Calculated properties

| crystal | space group | system | experiment | functional | remark | result |
|---|---|---|---|---|---|---|
| NiTi | P31m | [0001] axis strained by +2%, remaining dimensions unchanged | - | PET-OMat-S (machine-learned potential) | - | E_strain 2.871 meV per atom; σ_uniaxial (tensile > 0) 3.339 GPa |
| URh2Ge2 | I4/mmm | - | - | DFT (PBEsol) | - | density of states N(E) averaged over approximately E_F ± 0.4 eV 1.580 states/eV per atom; highest spin magnetic moment among all atomic sites 1.993 Bohr magnetons |
| LaAlP₂O₆ | R3̄m | cell parameters taken from LaAlB₂O₆ | - | r2SCAN meta-GGA | doubtful | hole eff. mass (directional harmonic avg.) 2.096 mₑ |
| Sr2AgBi | P4/mmm | P4/mmm order with 67% unlike pairs | - | r2SCAN meta-GGA | - | density of states N(E) averaged over approximately E_F ± 0.4 eV 0.295 states/eV per atom; energy relative to the Fm3̄m ordering 60.77 meV per atom |
| TiSiO₄ | I4₁/a | +4.5% uniaxial deformation along [110] | - | revTPSS | doubtful | hole eff. mass (directional harmonic avg.) 1.294 mₑ |
| FePbGe | P4/mbm | - | - | MACE-MPA-0 (machine-learned potential) | - | max. Γ phonon freq. (computed cell) 212.7 cm^-1; energy relative to the Ima2 ordering -16.31 meV per atom |
| La₂AgAs₂O | C2/m | - | - | HSE06 hybrid DFT | - | a 15.39 Å; b lattice parameter 4.387 Å; unit-cell parameter c 11.04 Å; theoretical density 6.820 g/cm³; average nearest-neighbour interatomic distance 2.480 Å; conventional unit cell angle β 133.9 deg |
| WRhNiAg | P4mm | - | - | r2SCAN meta-GGA | doubtful: it includes the strain energy of another functional's geometry | E_form 0.3 eV atom⁻¹ |
| Li₂HfF₆ | P3̄1m | - | volume 11.06 Å³/atom (293 K, diffraction) | DFT (PBEsol) | - | volume per atom 11 Å³ per atom |
| K₂TaAlO₆ | P4/mmm | P4/mmm ordering, 33% unlike pairs | - | r2SCAN+D3(BJ)-ATM+SOC | doubtful | density of states N(E) averaged over approximately E_F ± 0.4 eV 0.605 states/eV per atom |
| TiO2 | Ama2 | on the lattice of GeO2 | unstrained TiO2 (phase not stated): band gap 3.03 eV (300 K) | DFT (PBEsol) | - | calculated band-gap energy 4.0 eV |
| Gd₄Fe₃ReSi₄ | I4̄2m | - | - | MS1 | doubtful: it includes the strain energy of another functional's geometry | E_form -0.4 eV atom⁻¹ |
| Hf₇Si | I4/mmm | - | - | LAK | - | volume per atom 22 Å³ per atom |
| CoAgNi6 | P2/m | - | - | DFT (PBEsol) | - | net magnetic moment μ 0.7 μB per atom |
| LiTiSn2O6 | I4/m | - | - | DFT (PBEsol) | - | E_form -1.8 eV atom⁻¹ |
| C₁₀H₈N₆ | P2₁/c | +2.25% shear deformation between [100] and [010] | - | r2SCAN+D4 | doubtful | hole eff. mass (directional harmonic avg.) 3.340 mₑ |